Task: estimate the LAK on r2SCAN geometries result for an O atom (bonded to 3 In and 1 Zn; 3.50 Å from the defect) (the lower in coupling of 2 such) at an O vacancy (charge 0; the missing O was bonded to 2 In and 1 Ga; nearest metals Ga at 1.6 Å, In at 1.7 Å, In at 2.2 Å, Zn at 3.8 Å and In at 3.9 Å) in a-In–Ga–Zn–O with cation ratio In:Ga:Zn = 2:1:1 (remark: such values missed their lab check; a learned potential made the glass).
Answer: ¹⁷O quadrupole coupling constant (C_Q) 2.06 MHz

Task: estimate the transition-state theory on optB88-vdW//r2SCAN+rVV10 result for the reaction [C6H6N]* + Hf(MeCp)2Me(OMe) → Me* + [C6H6N]Hf(MeCp)2(OMe) (Hf(MeCp)2Me(OMe) = methoxo(methyl)bis(methylcyclopentadienyl)hafnium) at a full inhibitor layer of aniline (bound by aniline + OH* → C6H6N* + H2O; 4.2 per nm²), less one molecule per cell, on amorphous HfO₂ with 6.7 OH/nm² (cell footprint 1.19 nm², gas pressure set to 10 Pa) (remark: not checked against measurements; one patch of a glass that a learned potential made; with estimated vibrations).
Answer: decadic logarithm of the rate coefficient in s⁻¹ for reaction out of the adsorbed state at 250 °C -11.1

Q: What does optB88-vdW//rev-vdW-DF2 give for the reaction cyclo[C(CHCH)CCCHCH]* → cyclo[C(CH)CCCHCH]* + CH* on Si-terminated NiSi2(111) (remark: the same calculation in rev-vdW-DF2 missed its lab check; the surface itself rearranges)?
A: The transition-state energy relative to the adsorbed reactant is 1.81 eV.

Task: estimate the optB88-vdW//rev-vdW-DF2 result for the reaction Sc(Me-amd)Cp2* + H* → ScCp2* + HMe-amd* on Al/Sc-terminated Al3Sc(111) (HMe-amd: N,N'-dimethylacetamidine, Me-amd: N,N'-dimethylacetamidinate) (remark: this method puts whole depositions too far uphill).
Answer: ΔE_rxn (species adsorbed separately) 0.16 eV

Task: estimate the PBE0-D3(BJ)//ωB97X-D3(BJ) result for the gas-phase dissociative electron attachment e⁻ + SnMe3(OSiMe3) → SnMe3 + OSiMe3⁻ (remark: not checked against measurements).
Answer: thermodynamic threshold (T = 0 K) 1.43 eV

Q: What does binary-encounter-Bethe (BEB) theory on Hartree-Fock orbitals with an ωB97M-V threshold give for gaseous Ru(cod)(CO)2 (name: dicarbonyl(1,5-cyclooctadiene)ruthenium) (remark: not checked against measurements; Hartree-Fock's electronic state may differ from DFT's)?
A: The 50 eV total electron ionisation (EI) cross-section is 27.4 Å², the 70 eV total electron ionisation (EI) cross-section is 29.4 Å², the 100 eV total electron ionisation (EI) cross-section is 29.1 Å², the 200 eV total electron ionisation (EI) cross-section is 23.7 Å², the 500 eV total electron ionisation (EI) cross-section is 14.2 Å² and the 1000 eV total electron ionisation (EI) cross-section is 8.66 Å².

As measured, Ti2N (P42/mnm) has a formation enthalpy of -397.4 kJ/mol (handbook value quoted as experimental).
Q: What does RPBE on r2SCAN geometries give for Ti₂N (space group P4₂/mnm)?
A: The enthalpy of formation is -1.18 eV/atom.

Q: What does r²SCAN give for H_i defect in amorphous In-Ga-Zn oxide, cation ratio In:Ga:Zn = 5:1:6 (charge state q = +1, hydroxyl with r(O–Zn) = 2.10 Å, r(O–In) = 2.28, 2.36 Å and r(H···O) = 1.73 Å to the next O) (remark: a learned potential made the glass; this method's wavenumbers just missed their lab check)?
A: The harmonic O–H bond-stretching wavenumber is 3102 cm⁻¹, the d_O-H is 0.998 Å and the net Bader charge of H is 0.62 e.

Q: What does PBE0-D3(BJ)/SMD//B3LYP-D4 with no outer waters give for the aqueous half-reaction [TiO(H2O)5]²⁺ + H⁺ + e⁻ ⇌ [Ti(OH)(H2O)5]²⁺ (remark: the same calculation in ωB97M-V/SMD missed its lab check; the method's mean absolute error on like measurements is 0.38 V)?
A: The standard reduction potential vs. SHE is 0.28 V.

Task: estimate the r2SCAN+rVV10 result for Pca21-phase ZrO₂ doped with 6.25% La and 6.25% Ga (cation-site basis) and containing 3.12% compensating O vacancies (O-site basis) (zero stress, single Zr₂₈La₂Ga₂O₆₂ SQS, single domain, axis 1 ∥ long axis, axis 3 ∥ P (fluorite reference)) (remark: not checked against measurements; the polar phase is strongly distorted).
Answer: d33 0.7 pm/V, d31 17.4 pm/V, d32 -18.9 pm/V, d15 0.4 pm/V, d24 21.0 pm/V and clamped-film piezoelectric coefficient d33,f along c -2.01 pm/V

Q: What does transition-state theory on CCSD(T)//PBE0-D3(BJ) give for the gas-phase reaction PH2(NEt2) → PH2(NHEt) + C2H4 (remark: not checked against measurements)?
A: The log10 k∞ (s⁻¹) at 200 °C is -18.3, the log10 k∞ (s⁻¹) at 300 °C is -12.8 and the log10 k∞ (s⁻¹) at 400 °C is -8.8.

Q: What does PBE0-D3(BJ)//ωB97X-D3(BJ) give for gaseous AlCpH2 (name: (cyclopentadienyl)dihydridoaluminium) (remark: not checked against measurements; the ion is at best metastable)?
A: The AEA (anion rearranges) is 0.22 eV and the vertical detachment energy of the rearranged negative ion is 1.29 eV.

Q: What does rev-vdW-DF2 give for the dissociation of adsorbed SiIOH into adsorbed OH and adsorbed SiI on the Ru/Si-terminated (110) surface of CsCl-type RuSi (remark: this method missed its lab check; the saddle has no imaginary mode on a rigid slab)?
A: The transition-state energy relative to the adsorbed reactant is 0.95 eV.

Q: What does r2SCAN+rVV10 give for Mo on W's site in free-standing monolayer 2H-WS2 (remark: a lower bound, as the guest's own compounds aren't counted; not checked against measurements)?
A: The E^f(q = 0) at the W-rich limit, Mo chemical potential set by bulk bcc Mo is -0.25 eV and the E^f(q = 0) at the S-rich limit, Mo chemical potential set by bulk bcc Mo is -2.80 eV.

Q: What does ωB97M-V//ωB97X-D3(BJ) give for gaseous TiF3(OH) (name: trifluoro(hydroxo)titanium)?
A: The oxygen 2p content of the orbital vacated by vertical electron removal is 84 %, the fluorine 2p content of the orbital vacated by vertical electron removal is 10 %, the titanium 3d content of the orbital vacated by vertical electron removal is 5 % and the r_rms of the orbital vacated on vertical ionisation is 1.2 Å.

Task: estimate the GGA-PBEsol result for W on Rh's site in Rh (space group Fm-3m) (remark: this method missed its lab check).
Answer: formation energy relative to the unstrained crystal at -1.5% hydrostatic volume strain 56 meV, formation energy relative to the unstrained crystal at +1.5% hydrostatic volume strain -52 meV, ΔEf at -2% biaxial strain in the (111) plane 119 meV, ΔEf at +2% biaxial strain in the (111) plane -94 meV, change in defect formation energy at -1% strain under uniaxial stress along [100] 14 meV and change in defect formation energy at +1% strain under uniaxial stress along [100] -14 meV